According to DFT-LDA, KGaH2 (Cmcm) has a mean electron mass of 0.12 m_e.
According to SOGGA, a (010)-oriented surface of titanium vanadium oxide TiVO4 (Imm2, orthorhombic) (7.5 Å thick film) (remark: doubtful: it includes the strain energy of another functional's geometry) has a surface energy of 0.58 J/m2.
According to HSE12, the magnesium vanadium oxide MgV2O4 (I41/amd, tetragonal) (remark: not the ground state) has a largest spin moment on one atom of 1.683 μB. As measured, MgV2O4 (I41/amd) has an ordered moment of 0.7 μB (for V, neutron diffraction).
According to PET-MAD-S 1.6 (machine-learned potential), a (010)-oriented surface of V-Cr compound VCr (Cmmm, orthorhombic) (4.1 Å thick film) has a surface energy of 3.18 J/m2.
At the N12 level, substitutional antimony on the chromium site in Cr-Mn-Pd compound CrMnPd6 (P4/mmm, tetragonal) (1 in every 4 substituted) (remark: doubtful: it includes the strain energy of another functional's geometry) shows a substitution energy of -2.14 eV.
According to r²SCAN+D3(BJ), substitutional phosphorus on the sulfur site (site 1 of 2) in In6TeS2Se3 (P3m1, trigonal) (x_P = 12.5%) has a lattice constant a of 4.042 Å, a lattice constant c of 24.96 Å, a mean distance from the doped site to its 3 nearest neighbours of 2.524 Å and a change in volume per atom of 0.109 %.
According to HSE06 hybrid DFT, a (110)-oriented surface of Ca-Mg-Al compound Ca5Mg4Al (P4/mmm, tetragonal) (8.2 Å thick film) has a theoretical band gap of 0.00 eV.
According to r²SCAN+rVV10, substitutional niobium on the silicon site in beta-Si3N4 (P63/m, hexagonal) (x_Nb = 4.17%) (remark: doubtful: differences from other cells or methods may come from unequal k-meshes, smearings or other settings) has a largest spin moment on one atom of 0.456 μB.
At the DFT (PBEsol) level, the tantalum vanadium silicide Ta5VSi2 (P-4m2, tetragonal) (remark: doubtful: the cell and its end members may not have kept one structure) shows an energy of mixing from V3Si and Ta3Si in the Pm-3n structure of 27.92 meV/atom.
According to r²SCAN+D3(BJ), Pt5Se6Te4 (P-3m1, trigonal) has a lattice constant a of 3.865 Å and a lattice constant c of 25.94 Å.
According to HSE12s, a (100) film of Ti2NbC (about 10 Å thick (on the ordered crystal's own axes)) has a theoretical band gap of 0.00 eV.
According to vdW-DF-C09, substitutional rhenium on the molybdenum site (10-fold site) in MoWS2Te2 (Pmm2, orthorhombic) (1 in every 4 substituted) has a theoretical gap between filled and empty levels of 0.000 eV.
At the WC level, AlCuSSe (I212121, orthorhombic) shows a theoretical widest gap near the Fermi level of 1.260 eV and a theoretical gap between filled and empty levels of 1.260 eV.
According to r²SCAN+D3(BJ), a sheet of TiHfTaSe6 (Cm) (2 layers) has a work function of 5.11 eV.
According to DFT (PBEsol), substitutional magnesium on the zinc site in nickel zinc arsenide NiZnAs (F-43m, cubic) (1 in every 8 substituted) has a density of states within about 0.4 eV of the Fermi level of 0.433 states/eV per atom.
At the r2SCAN meta-GGA level, the Ti-Mo-Ru compound Ti2Mo2Ru (I4/mmm, tetragonal) shows a lattice constant a of 3.107 Å and a lattice constant c of 15.71 Å.
According to HSE06 hybrid DFT, the (001) surface of Ti8ZnSb2 (C2/m) (6.4 Å film) has a density of states within about 0.2 eV of the Fermi level of 1.016 states/eV per atom.
At the DFT (PBEsol) level, a (101)-oriented surface of Ba-Ca-Ga compound BaCaGa (P4/nmm, tetragonal) (17.2 Å thick film) shows a density of states within about 0.2 eV of the Fermi level of 1.522 states/eV per atom.
At the DFT (PBEsol) level, substitutional strontium on the potassium site (6-fold site) in K3NO3 (I4cm, tetragonal) (x_Sr = 4.17%) shows a net spin moment of the cell of 1 μB and a largest spin moment on one atom of 0.070 μB.
According to r2SCAN meta-GGA, a neutral manganese-site vacancy in manganese aluminum silicide Mn2AlSi (P4/mmm, tetragonal) (32-atom supercell) (remark: doubtful) has a mean outward shift of the defect site's first shell of neighbours of -0.087 Å and a largest shift of a host atom of 0.125 Å.
At the v2-sregTM level, a (110)-oriented surface of Li-Pt-Al compound Li2PtAl (F-43m, cubic) (10.6 Å thick film) shows a work function of 3.84 eV.
At the DFT (PBEsol) level, La3Ir7Rh2 (R-3m) (remark: without LO-TO splitting) shows a top optical phonon of 249 cm-1.
According to BEEF-vdW, a (10-11) slab of Ti-Mo compound Ti4Mo3 (t_film ≈ 11 Å, surface ∥ parent {433}_cubic, outermost Ti → Hf) has a density of states within about 0.2 eV of the Fermi level of 1.422 states/eV per atom.
At the WC level, a neutral oxygen-site vacancy in tantalum vanadium oxide Ta2VO6 (P-31m, trigonal) (27-atom cell, μ_i = μ_i(pure element)) (remark: doubtful: it includes the strain energy of another functional's geometry) shows a defect formation energy of 6.12 eV.